Computed values

* Ta<sub>2</sub>VCrCo<sub>2</sub> in C2/m: r²SCAN softest optical mode frequency at q = 0 (negative if unstable) 96.46 1/cm
* K<sub>2</sub>NaAgO<sub>2</sub> in P-4m2: WC atomic volume 17 Å³/atom
* CoNi<sub>2</sub>Ga in P4/mmm: r²SCAN formation enthalpy -0.2 eV/atom
* molybdenum monophosphide (MoP) in Cmcm: r²SCAN N(E) within ~0.2 eV of E<sub>F</sub> 0.554 states/eV per atom, mean carrier speed at the Fermi energy 5.284 10⁵ m/s
* Li<sub>2</sub>CdSiSeTe<sub>3</sub> in Cm: GGA-PBEsol (remark: doubtful) reciprocal of the direction-averaged inverse hole effective mass 0.770 m₀
* SrPbAlTaO<sub>6</sub> in F-43m: MACE-MPA-0 (machine-learned potential) isotropic shear modulus μ (Hill approximation) 89.52 GPa, E<sub>VRH</sub> 227.0 GPa, maximum phonon frequency at Γ (simulation cell) 781.9 1/cm, ν<sub>VRH</sub> 0.268, v<sub>L</sub> (polycrystal) 5.932 km/s, v<sub>t</sub> (polycrystal) 3.340 km/s
* rock-salt CaTe in Fm-3m, at 1.5 GPa: QSGW theoretical band-gap energy 3.1 eV; vs expt.: CaTe (Fm-3m) at ambient pressure: optical gap = 4.1 eV
* SrMgNH in R3m: TPSS (remark: doubtful) reciprocal of the direction-averaged inverse hole effective mass 1.477 m₀
* MgCdZn4Se2Te4 in C222: r²SCAN formation enthalpy -0.7 eV/atom
* InSe in C2/m: HSE06+D3(BJ) (remark: without LO-TO splitting) ω<sub>max</sub>(Γ) 241 1/cm; vs expt.: InSe (gamma (layered), R3m): highest zone-centre phonon = 227 cm⁻¹ (Raman)
* Zr<sub>4</sub>CoCu in Cmmm: HSE formation enthalpy 0.0 eV/atom
* HfZrZnN in C2/m: LDA (remark: doubtful: it includes the strain energy of another functional's geometry) energy of mixing ΔE<sub>mix</sub> (reference states: Hf<sub>2</sub>ZnN and Zr<sub>2</sub>ZnN, both in space group R-3m) -12.71 meV per atom